First-principles data

compound; symmetry; system; measured; functional; cell volume per atom [Å3/atom]
ZrW3C4; R-3m; -; -; DFT-PBEsol; 10.7
K3Ag3Bi2; P-6m2; -; -; DFT (r2SCAN); 31.7
Ba2LaNbO6; C2/m; -; volume = 15.61 Å³/atom (300 K, diffraction); PET-MAD-S 1.6 (machine-learned potential); 16.2
beta-InSe; P63/mmc; at 2 GPa; -; DFT (LDA); 26.6
TiWO5; I4mm; -; -; DFT-PBEsol; 17.4
PdBi; P63/mmc; -; volume = 22.04 Å³/atom (diffraction); vdW-DF-cx; 22.3
HfNb2N3; I4/mmm; +1.5% isotropic strain within the (110) plane; -; DFT-PBEsol; 11.1
IrPtSi2; Pmn21; -; -; DFT (r2SCAN); 14.6